Computed values

## ScAgGaSn (Pmmm)
HSE06 results
volume: 20 Å³/atom

## Sn2TiS3Se3 (P3m1), at 2 GPa
r²SCAN+D3(BJ) results
volume: 22 Å³/atom

## BaAuZn2Si (I4mm)
MS2 results
volume: 21 Å³/atom

## 27R-SiC (R3m), +0.8% biaxial strain in the (0001) plane
MACE-MPA-0+D3(BJ) (machine-learned potential) results
volume: 11 Å³/atom
experiment: unstrained SiC (27-layer polytype, R3m): volume = 10.34 Å³/atom (diffraction)